Formula	Space group	System	Functional	Remark	Result	measured
wolframite InTaO4	P2/c	-2% uniaxial strain along [100]	GGA-PBEsol	without LO-TO splitting	highest phonon wavenumber at q = 0 (without LO–TO splitting) 810 cm⁻¹	unstrained InTaO4 (P2/c): highest zone-centre phonon = 829 cm⁻¹ (powder, Raman scattering)
Ba3Ni2O6	I4/mmm, no. 139	-2.4% biaxial strain parallel to (100)	LDA	-	calculated band gap 0.00 eV	-
Ba6GaBiSb	P-6, no. 174	-	HSE06	-	calculated band gap 0.00 eV	-
TiCu2Al4	R-3m	-	MACE-MPA-0 (machine-learned potential)	-	volume 15.0 Å3/atom	-
AgZn2AlTe4	I-42m, no. 121	-	GGA-PBEsol	-	bulk elastic modulus 50 GPa	-
manganese selenide	P63/mmc, no. 194	↑↑ spin arrangement	LDA	-	mean density of states in a window of roughly ±0.4 eV centred on E_F 1.034 states/eV per atom; spin polarization near E_F -39.43 %; largest local magnetic moment (spin contribution) 2.780 μ_B	-
TlCuSe	P4/nmm, no. 129	-	LDA	-	volume 20.7 Å3/atom	-
TaCoP	Pnma, no. 62	-	GGA-PBEsol	-	mean density of states in a window of roughly ±0.4 eV centred on E_F 0.669 states/eV per atom	-
Mg3CdN2O	P4/mmm, no. 123	-	HSE06	-	frequency of the lowest Γ-point optical mode (negative values denote imaginary frequencies) 109.9 cm⁻¹	-
Mg3Hg2Se5	I-4m2, no. 119	-0.75% biaxial strain parallel to (001)	r²SCAN	-	hole conductivity effective mass (directional harmonic mean) 0.397 m_e; E(ε) − E(0) 0.420 meV per atom; mean in-plane stress σ_∥ (positive = tensile) -0.314 GPa	-
LiMgIr4Sn4	Pmm2	+0.75% biaxial strain in the (001) plane	GGA-PBEsol	-	mean density of states in a window of roughly ±0.2 eV centred on E_F 0.436 states/eV per atom; mean in-plane stress σ_∥ (positive = tensile) 1.289 GPa	-
LaWO4	C2/c, no. 15	-	MACE-MPA-0 (machine-learned potential)	without LO-TO splitting	highest phonon wavenumber at q = 0 (without LO–TO splitting) 671 cm⁻¹	-